RhCo<sub>6</sub> [C2/m, monoclinic] was studied in PBEsol, where its volume equals 10.9 Å³ per atom. Within r2SCAN, La<sub>3</sub>Cu<sub>4</sub>Al<sub>4</sub> [I-43m, cubic] is found to have a volume of 20.4 Å³ per atom. Within r2SCAN, PuIn3 [Pm-3m] (remark: not the ground state) is found to have a volume of 25.3 Å³ per atom. Zn<sub>2</sub>HgS<sub>2</sub>Te [Cm, monoclinic] was studied in WC, where its volume equals 23.5 Å³ per atom. CuInGe<sub>2</sub>O<sub>6</sub> [R3, rhombohedral] was studied in MACE-MPA-0 (machine-learned potential), where its volume equals 11.2 Å³ per atom. Within PBEsol, CaLaCo<sub>4</sub>Ge<sub>4</sub> [P4/mmm, tetragonal] is found to have a volume of 16.1 Å³ per atom. Within PBEsol, IrAgPtNiAl<sub>4</sub> [Pmmm, orthorhombic] is found to have a volume of 13.9 Å³ per atom. CsTlAg2Br4 [I222] was studied in HSEsol, where its volume equals 34.4 Å³ per atom. Measurements on unstrained C18H12N4 (P-1) find a volume of 11.19 Å³/atom (295 K, diffraction). Within r²SCAN+D3(BJ), C18H12N4 [P-1] (+1.5% biaxial strain in the (001) plane) is found to have a volume of 10.7 Å³ per atom. Within PBEsol, Au<sub>2</sub>Cu [Fmmm, orthorhombic] (I4/mmm order) is found to have a volume of 15.1 Å³ per atom. Within SevenNet-l3i5 (machine-learned potential), MoNi<sub>9</sub>As<sub>2</sub> [P4/mmm, tetragonal] (+2.4% biaxial strain in the (110) plane) is found to have a volume of 11.8 Å³ per atom. In the lab, NbB (Cmcm) shows a volume of 11.39 Å³/atom (diffraction). Within PBEsol, CrB-type niobium monoboride is found to have a volume of 11.2 Å³ per atom.